| compound | space group | case | functional | remark | result |
|---|---|---|---|---|---|
| manganese silicon nitride (MnSiN2) | #92 | - | r2SCAN | - | theoretical minimum vertical gap between the valence and conduction bands 2.58 eV |
| silicon tetrafluoride (SiF4) | #217 | - | r2SCAN | - | net spin moment 0.00 μB per atom |
| TbCuO2 | #166 | - | r2SCAN | 4f moments left out | net spin moment 0.00 μB per atom |
| magnesium cyanamide (MgCN2) | #122 | - | r2SCAN | - | volume per atom 13.8 Å3/atom |
| K3AgBr4 | #221 | - | HSE06 | - | theoretical minimum vertical gap between the valence and conduction bands 3.51 eV |
| BaYFe2O5 | Pmma | - | r2SCAN+U | - | net spin moment 0.00 μB per atom |
| hexagonal Laves phase Mn2Co3Ge | #194 | - | r2SCAN | - | maximum atomic magnetic moment μ_max 3.84 Bohr magnetons; magnitude of the spin polarization at the Fermi level 62 %; lowest energy among non-FM spin configurations, referenced to FM 21.5 meV per magnetic atom |
| Ba3Fe2O5Br2 | #199 | - | r2SCAN+rVV10 | - | maximum atomic magnetic moment μ_max 3.53 Bohr magnetons; magnetic polarization J 0.00 T; lowest energy among non-FM spin configurations, referenced to FM -232 meV per magnetic atom |
| HfAuGa | #216 | - | PBE | - | net spin moment 0.00 μB per atom |
| LiGeBO3 | #2 | - | HSE06 | - | volume per atom 12.7 Å3/atom |
| K2AgCoF6 | P-1 | - | r2SCAN+U | - | volume per atom 15.1 Å3/atom |
| AcPt2Tl | #51 | - | r2SCAN | - | crystallographic density Dx 14.15 g/cm^3; cohesive energy 5.08 eV per atom; DOS at the Fermi level 0.383 per eV per atom |
| Sr2TaVO6 | #12 | - | PBE | - | maximum atomic magnetic moment μ_max 1.28 Bohr magnetons; magnetic polarization J 0.00 T; magnitude of the spin polarization at the Fermi level 0.0 %; lowest energy among non-FM spin configurations, referenced to FM -38 meV per magnetic atom |
| LiNiCrF6 | #146 | - | r2SCAN | - | heat of formation -2.83 eV per atom |
| NaSrP | #189 | - | LAK | - | volume per atom 25.4 Å3/atom |
| EuAlTeO6 | #149 | - | the Hubbard-I limit (on PBEsol, with multiplets scaled to measurement) | - | energy to transfer an electron from the filled bands into the 4f shell 3.3 eV; Hubbard-I lanthanide valency 3 |
| manganese(III) fluoride (MnF3) | #15 | transition: Curie | PBE force theorem, mean field | - | Curie point from molecular-field theory with force-theorem exchange constants 167 K |
| U2As3Se | #99 | - | r2SCAN | - | maximum atomic magnetic moment μ_max 2.28 Bohr magnetons; magnetic polarization J 0.00 T; magnitude of the spin polarization at the Fermi level 0.0 %; lowest energy among non-FM spin configurations, referenced to FM -7 meV per magnetic atom |
| Cs5Co2O7 | #42 | - | r2SCAN+U | - | heat of formation -1.31 eV per atom |
| Rb2Pb2O3 | #199 | - | DD-r2SCANH with spin-orbit coupling | - | theoretical E_gap 2.54 eV |
| NdInTe2 | #166 | - | r2SCAN+rVV10 | 4f levels left out | theoretical E_gap 0.00 eV |
| InVF3 | #12 | - | r2SCAN+U | - | theoretical minimum vertical gap between the valence and conduction bands 1.13 eV |
| CsB2F7 | #1 | - | r2SCAN0 | - | heat of formation -3.25 eV per atom |
| Bi2Hg6Te9 | #8 | - | r2SCAN+D4 | - | volume per atom 35.1 Å3/atom |